Computed values

Task: estimate the DFT (LDA) result for TaNbMo2Se8 (#8) (remark: doubtful: it includes the strain energy of another functional's geometry).
Answer: energy of mixing from TaMoSe4 and NbMoSe4 in the C2/m structure 0.081 meV/atom

Task: estimate the DFT (r2SCAN) result for the (11-20) Co3PtPd surface (#160) (d_slab = 6.6 Å).
Answer: magnetic moment 1.34 μB/atom

Task: estimate the HSE12s result for Sr5MgIn4 (#123).
Answer: calculated band gap 0.00 eV

Q: What does DFT (LDA) give for the (10-10) surface of Mg3RhPt2 (P-3m1) (3.8 Å film)?
A: The work function is 3.71 eV.

Q: What does r2SCAN+rVV10 give for the (100) MgAg2Cu surface (#119) (d_slab = 3.9 Å)?
A: The density of states within about 0.2 eV of the Fermi level is 0.372 states/eV per atom.

Task: estimate the DFT (LDA) result for ZrMnCu4 (#216).
Answer: density of states within about 0.4 eV of the Fermi level 0.991 states/eV per atom, spin polarisation near the Fermi level -54.59 %, shear modulus (Hill average) 63.67 GPa, Young's modulus (Hill average) 168.9 GPa, elastic constant C11 240.6 GPa and elastic constant C12 122.6 GPa

Q: What does EAM (force field) give for CoAu3Al6 (P3m1)?
A: The volume is 18.2 Å³/atom.

Q: What does DFT (r2SCAN) give for TlNiGaF6 (P312)?
A: The largest spin moment on one atom is 1.756 μB.

Task: estimate the hybrid DFT (HSE06) result for a substitutional I impurity at the Te site (ITe) (next to 1 Al and 2 In) in AgIn4AlTe8 (#111) (dopant: I, 6.25%).
Answer: calculated widest gap near the Fermi level 0.961 eV and calculated gap between filled and empty levels 0.000 eV

Q: What does DFT (LDA) give for Fe substituting for Mn (site 1 of 2) in WMn2 (P63/mmc) (1 in 24)?
A: The density of states within about 0.4 eV of the Fermi level is 1.245 states/eV per atom.

Task: estimate the MS-B86bl result for the (010) HfPd8Al2 surface (#71) (d_slab = 10.3 Å).
Answer: work function 4.38 eV

Q: What does DFT (r2SCAN) give for a neutral Y vacancy (VY) in Y3NiAl3Ge2 (#157) (27-site supercell)?
A: The mean outward shift of the defect site's first shell of neighbours is -0.038 Å and the largest shift of a host atom is 0.090 Å.

Task: estimate the DFT (r2SCAN) result for Sc5Ru4Ga (P4/mmm).
Answer: lattice constant a 3.238 Å, lattice constant c 16.02 Å, density 6.907 g/cm³, mean distance to the nearest neighbour 2.750 Å and shortest distance between two atoms 2.695 Å

Task: estimate the DFT (PBEsol) result for Sc5SbTe5 (#2).
Answer: density of states within about 0.4 eV of the Fermi level 0.414 states/eV per atom

Q: What does DFT (PBEsol) give for a neutral Al vacancy (VAl) (next to 7 Al, 6 Cu and 1 Zr) in ZrCu5Al7 (#5) (26-atom cell, chemical potentials of the pure elements)?
A: The formation energy is 1.83 eV.

Task: estimate the DFT (LDA) result for the (11-20) Y2C electride surface (#166) (d_slab = 7.1 Å).
Answer: work function 2.94 eV
In experiments on Y2C (R-3m), the work function is 2.9 eV (polycrystal, photoelectron spectroscopy).

Q: What does HISS give for the (110) NaO3 surface (#44) (d_slab = 13.4 Å) (remark: doubtful: the cells may differ in a second way, such as a distortion that only some of them made, so their differences needn't come from the stated change)?
A: The density of states within about 0.2 eV of the Fermi level is 0.265 states/eV per atom.

Q: What does DFT (r2SCAN) give for Cl substituting for S (site 1 of 3) in Ti4PdS8 (C2/m) (1 in 16)?
A: The lattice constant a is 11.90 Å, the lattice constant b is 6.846 Å, the lattice constant c is 8.576 Å, the mean distance from the doped site to its 4 nearest neighbours is 2.651 Å and the change in volume per atom is 1.071 %.

Task: estimate the DFT (PBEsol) result for Ga2SSeTe (Cc) (remark: without LO-TO splitting).
Answer: highest zone-center phonon 380 cm-1

Q: What does LC-ωPBE give for YScO3 (#148)?
A: The calculated widest gap near the Fermi level is 11.77 eV and the calculated gap between filled and empty levels is 11.77 eV.
Measurements on YScO3 (phase not stated) find a band gap of 5.8 eV (film, co-sputtered on Ge).

Q: What does r2SCAN+D3(BJ) give for a substitutional Ti impurity at the Sc site (TiSc) (8-fold site) in Sc4AgZnGa2 (#166) (substitution level 1/16)?
A: The density of states within about 0.4 eV of the Fermi level is 0.594 states/eV per atom, the spin polarisation near the Fermi level is 0.02 % and the largest spin moment on one atom is 1.310 μB.

Task: estimate the hybrid DFT (HSE06) result for the (110) Ta2Pd surface (#69) (d_slab = 13.8 Å).
Answer: calculated band gap 0.00 eV

Task: estimate the DFT (r2SCAN) result for Cd2BiSbO6 (R3).
Answer: bulk modulus 125 GPa

Q: What does DFT (PBEsol) give for a substitutional W impurity at the Ti site (WTi) in γ′-TiCo3 (substitution level 1/8)?
A: The density of states within about 0.4 eV of the Fermi level is 1.328 states/eV per atom and the largest spin moment on one atom is 0.000 μB.

Task: estimate the DFT (LDA) result for a neutral Se vacancy (VSe) in Zr5Pb3Se (#193) (36-atom cell, chemical potentials of the pure elements) (remark: doubtful: it includes the strain energy of another functional's geometry).
Answer: formation energy 2.51 eV

Q: What does DFT (r2SCAN) give for the (110) Ag9Cu surface (#123) (d_slab = 4.1 Å)?
A: The mean distance to the nearest neighbour is 2.764 Å, the distance between the film's outermost nuclei is 2.116 Å and the shortest distance between two atoms is 2.567 Å.

Q: What does DFT (r2SCAN) give for Mg2Al3GaO8 (#166)?
A: The bulk modulus is 200 GPa.

Q: What does PET-OMat-S (machine-learned potential) give for a substitutional Si impurity at the Bi site (SiBi) in La3CoBi (#166) (substitution level 1/7)?
A: The substitution energy is 1.44 eV.

Task: estimate the r2SCAN+SOC result for neutral Se on the Sn site (SeSn) (next to 4 S and 2 Se) in PbSnSSe (#10) (32-site supercell).
Answer: calculated gap between filled and empty levels 0.000 eV

Task: estimate the DFT (r2SCAN) result for BaCuCrTe3 (#11).
Answer: calculated band gap 0.00 eV

Task: estimate the hybrid DFT (HSE06) result for La substituting for Ba (10-fold site) in Ba2V3O9 (P21) (1 in 4) (remark: doubtful: it includes the strain energy of another functional's geometry).
Answer: substitution energy -1.39 eV

Task: estimate the DFT (r2SCAN) result for a neutral O vacancy (VO) (site 1 of 4) in Mn3TeO8 (#3) (24-atom cell, chemical potentials of the pure elements).
Answer: formation energy 2.83 eV